Ag2VO2(PO4) (C2/m): theory against experiment

### Volume
| source | value | notes |
|---|---|---|
| MACE-MPA-0 (machine-learned potential) | 13.33 Å³/atom | calculated |
| r2SCAN meta-GGA | 12.2 Å³/atom | calculated |
| r2SCAN+rVV10 | 11.91 Å³/atom | calculated |
| DFT (PBEsol) | 12.19 Å³/atom | calculated |
| PET-MAD-S 1.6 (machine-learned potential) | 12.26 Å³/atom | calculated |
| DFT (PBE) | 13.02 Å³/atom | calculated |
| HSE06 hybrid DFT | 12.61 Å³/atom | calculated |
| experiment | 12.33 Å³/atom | diffraction |